fergusonite LuNbO4 | DFT (r2SCAN) | volume 12 Å³ per atom
Cs8NaLi3Ge12As4 (R3) | hybrid DFT (HSE06) | volume 33 Å³ per atom
Ac2GaN3 (P21/c, #14) | r2SCAN+rVV10 | volume 17 Å³ per atom
Sn (P6/mmm) | r2SCAN+rVV10 | volume 27 Å³ per atom; vs experiment: Sn (I41/amd): volume = 27.05 Å³/atom (diffraction)